Simulation summary

According to GW (G0W0@PBE), tetragonal ordered Sc0.5Al0.5N (P4/mmm) (ε_biax = +1.5% in the (100) plane) has a calculated energy gap of 1.70 eV. According to HSE06@PBE, rhombohedral NaSbTe2 (R-3m) (uniaxial strain ∥ [0001]: +1.2%) has a calculated energy gap of 1.20 eV. In experiments on unstrained NaSbTe2 (alloy, Fm-3m), the band gap is 0.47 eV. According to HSE06 hybrid DFT, tetragonal perovskite barium titanate has a calculated energy gap of 3.17 eV. Experiment gives BaTiO3 (P4mm) a band gap of 3.3 eV (tetragonal). According to r2SCAN meta-GGA, orthorhombic SrEu (Cmmm) (strained +1.5% in shear between [010] and [001]) has a calculated energy gap of 0.00 eV. At the DFT (PBE) level, tetragonal KCdSb (P4/nmm) (ε_biax = +2% in the (001) plane) shows a calculated energy gap of 0.00 eV. According to GW (G0W0@PBEsol), 4H-silicon carbide (P6_3mc) ((0001) biaxial strain, ε∥ = +4.5%, ε⊥ = 0) has a calculated energy gap of 2.68 eV. Experiment gives unstrained SiC (4H, P63mc) a band gap of 3.3 eV (approximate). At the DFT (PBEsol) level, Ag2InSn (P-6m2) (+0.75% uniaxial strain along [0001]) shows a calculated energy gap of 0.00 eV. At the HSE06 hybrid DFT level, orthorhombic ScPb2TaO6 (Amm2) shows a calculated energy gap of 3.88 eV. According to optB88-vdW, MoSeTe (P-6m2) (-1% biaxial strain in the (0001) plane) has a calculated energy gap of 0.55 eV. At the DFT-LDA level, trigonal WSn2TaS8 (P3m1) shows a calculated energy gap of 0.00 eV. At the PBE0 level, Cd2Mg2S3Se (P3m1) shows a calculated energy gap of 3.62 eV. According to r2SCAN meta-GGA, an isolated sheet of thallium phosphide has a calculated energy gap of 0.00 eV. According to HSE06 hybrid DFT, orthorhombic hafnium germanate (P2_12_12) has a calculated energy gap of 4.90 eV. According to HSE06+D3(BJ), hexagonal SbB7N8 (P-6m2) has a calculated energy gap of 0.00 eV. According to DFT-LDA, trigonal Sn3SSe5 (P3m1) has a calculated energy gap of 0.31 eV. When Sn3SSe5 (alloy, P-3m1) is measured, the optical gap is 1.41 eV (300 K, piezoreflectance). At the PBE0@PBE level, hexagonal ordered W0.25Mo0.75Se2 (P-6m2) (ε_biax = +1.5% in the (0001) plane) shows a calculated energy gap of 1.91 eV. At the DFT (PBE) level, phenacite-type germanium nitride (ε_biax = +2% in the (0001) plane) shows a calculated energy gap of 1.34 eV. At the DFT (PBEsol) level, monoclinic ordered Ge0.125Si0.875 (Cm) ((001) biaxial strain, ε∥ = +3.6%, ε⊥ = 0) shows a calculated energy gap of 0.25 eV. At the DFT (PBEsol) level, monoclinic ScAlGa2N4 (Pm) (strained +5.4% in shear between [001] and [100]) shows a calculated energy gap of 2.71 eV. According to HSE06@PBE, orthorhombic CsYCdSe3 (Cmcm) (strained +2.4% in shear between [010] and [001]) has a calculated energy gap of 3.07 eV. As measured, CsYCdSe3 (Cmcm) has an optical gap of 2.54 eV (for light along the 11.1 Å axis, at an unstated temperature, by optical absorption, on a single crystal). According to PBE0, rhombohedral NaCuTaNbO6 (R3) has a calculated energy gap of 2.77 eV. According to PBE0@PBE, a sheet of SnSb2Te4 has a calculated energy gap of 1.25 eV. At the HSE06@PBE level, monoclinic AlGa5P6 (Cm) shows a calculated energy gap of 2.33 eV. According to GLLB-SC, spinel cadmium indate (Fd-3m) (ε_biax = +2.4% in the (001) plane) has a calculated energy gap of 2.42 eV. At the DFT (PBEsol) level, hexagonal Li2AsCl (P-6m2) (pressurized to 4 GPa) shows a calculated energy gap of 0.00 eV. At the GW (G0W0@PBE) level, tetragonal AlNO4 (I-4) shows a calculated energy gap of 8.90 eV. According to DFT (PBEsol), orthorhombic Fe3Co3Pb2C2 (Pmmm) (ε_biax = +1.5% in the (100) plane) has a calculated energy gap of 0.00 eV. At the PBE+D3(BJ) level, tetragonal Cd2Au (I4/mcm) shows a calculated energy gap of 0.00 eV. At the GW (G0W0@PBEsol) level, rhombohedral ordered In0.5Ga0.5N (R3m) ((0001) biaxial strain, ε∥ = -3.6%, ε⊥ = 0) shows a calculated energy gap of 0.86 eV. Experimentally, In0.5Ga0.5N (alloy, wurtzite, P63mc) has a band gap of 1.75 eV (film, 295 K, optical absorption). According to DFT (PBE), orthorhombic MgPtTiO4 (Imma) (uniaxial strain ∥ [001]: +2%) has a calculated energy gap of 0.00 eV. At the DFT (PBE) level, LaNi3 (R-3m) shows a calculated energy gap of 0.00 eV. At the HSE06@PBE level, trigonal ordered In0.5Ga0.5P (P3m1) (pressurized to 6 GPa) shows a calculated energy gap of 1.76 eV. When In0.5Ga0.5P (alloy, F-43m) at ambient pressure is measured, the band gap is 1.9 eV (295 K).